Calculated properties

Compound  Symmetry  Case  Method  Remark  Result  measured
CsGeBiI6  P-31m  -  r²SCAN  -  hole conductivity effective mass (directional harmonic mean) 1.445 m_0; total-energy difference E − E(ordered P312) 54.04 meV/atom  -
NaLiZnTe2  I-4m2  -  DD-RSH-CAM  -  calculated Eg^dir 2.405 eV  -
Fe4C2AsSe  P-6m2  -  optB86b-vdW  -  density of states N(E) averaged over approximately EF ± 0.2 eV 1.010 states/eV per atom; spin polarization ratio near the Fermi energy -39.11 %; maximum local spin moment 1.391 μB  -
La4PdO7  C2/m  -1.5% uniaxial strain parallel to [100]  HSE  -  calculated Eg^dir 2.451 eV  -
TaCoGe  P4222  -  DFT-LDA  doubtful: it includes the strain energy of another functional's geometry  total-energy difference E − E(ordered F-43m) 445.8 meV/atom  -
Y3Sc2InN6  Pmm2  -  TPSSh  -  calculated Eg^dir 1.170 eV  -
VSeS  Pm  in the TaSeS lattice  BEEF-vdW  -  net spin moment 0.33 Bohr magnetons per atom  -
Cu2MgCl4  Aem2  P = 1.5 GPa  GGA-PBEsol  -  atomic volume 20.4 Å³/atom  -
NbMn8Ni3  P3m1  -  SevenNet-l3i5 (machine-learned potential)  -  Hill shear modulus 76.35 GPa; polycrystalline Young's modulus (Hill) 208.5 GPa; stiffness matrix element C11 363.6 GPa; stiffness matrix element C12 220.4 GPa; stiffness matrix element C13 192.5 GPa; stiffness matrix element C33 387.9 GPa  -
Ag4Au5Mn  P2/m  -  PET-OMat-S (machine-learned potential)  not the ground state; without LO-TO splitting  highest Γ-point phonon frequency 185 cm⁻¹  -
Sc5Pt4In  P4/mmm  -  GGA-PBEsol  doubtful  density of states N(E) averaged over approximately EF ± 0.2 eV 0.623 states/eV per atom  -
Sc6CN2  C2/m  -  r²SCAN  -  θD^el 543.5 K  -
BaTi2InO6  Cm  -  GGA-PBEsol  -  net spin moment 0.10 Bohr magnetons per atom  -
Ba3CaO4  Cmmm  -  revM11  -  calculated energy gap 8.40 eV  -
TiPdSi2  P4/mmm  under biaxial strain of +2% in the (001) plane, other dimensions fixed  MACE-MPA-0 (machine-learned potential)  -  strain energy Es 10.85 meV/atom; mean in-plane normal stress in the tension-positive convention 5.700 GPa  -
LuCoGaO4  Cm  -  optPBE-vdW  -  maximum local spin moment 2.424 μB  -
wolframite-type NiMoO4  P2/c  -1% biaxial strain in the (001) plane  GGA-PBEsol  -  atomic volume 10.1 Å³/atom  -
MnFe3Te4  P-42m  -  AM05  -  net spin moment 0.05 Bohr magnetons per atom  -
MoCu3Se4  P-43m  -  r²SCAN  -  cell parameter a 5.605 Å; density ρ 5.680 g/cm³; mean nearest-neighbour distance 2.423 Å  -
CO2  P42/mnm  -  DFT-LDA  -  lowest ω_opt(Γ) (< 0 if imaginary) 125.6 cm⁻¹  -
TaAs  Fm-3m  -  optB88-vdW  -  density of states N(E) averaged over approximately EF ± 0.2 eV 0.823 states/eV per atom; avg. Fermi velocity vF 6.058 10⁵ m/s; Hill shear modulus 46.63 GPa; polycrystalline Young's modulus (Hill) 126.8 GPa; stiffness matrix element C11 348.6 GPa; stiffness matrix element C12 51.55 GPa  -
NbRuO4  Cmmm  -  PET-OMat-S (machine-learned potential)  -  lowest ω_opt(Γ) (< 0 if imaginary) -85.91 cm⁻¹  -
Pd2Ge3  P63/mmc  -  HSE  without LO-TO splitting  highest Γ-point phonon frequency 225 cm⁻¹  -
Sr3Ga2Cu2O5Se2  I4/mmm  +1% uniaxial strain parallel to [100]  HSE  -  calculated Eg^dir 1.029 eV  -
ScSn2N3  P-3m1  -  r²SCAN  -  atomic volume 13.2 Å³/atom  -
VS2  P63/mmc  in the NbS2 lattice  HSE06+D3(BJ)  -  calculated energy gap 0.00 eV  -
V4Fe5Ge  P4/mmm  -  PET-OMat-S (machine-learned potential)  -  bulk modulus B0 186 GPa  -
Mg2IrRhZn4  Amm2  -  GGA-PBEsol  without LO-TO splitting  highest Γ-point phonon frequency 274 cm⁻¹  -
ordered TiV2Mo0.5W0.5Si2  Cm  -  HISS+SOC  -  calculated energy gap 0.00 eV  -
PbZrTi2O7  P21/m  -  HSE  -  calculated Eg^dir 3.910 eV  -
Li2PbSn  F-43m  -  r²SCAN  doubtful: the cell is unstable against strain in DFT  stiffness matrix element C11 17.58 GPa; stiffness matrix element C12 42.40 GPa; stiffness matrix element C44 -0.55 GPa  -
marcasite-type FeSe2  Pnnm  -  GGA-PBEsol  -  atomic volume 16.0 Å³/atom  volume 16.48 Å³/atom (50 K, diffraction)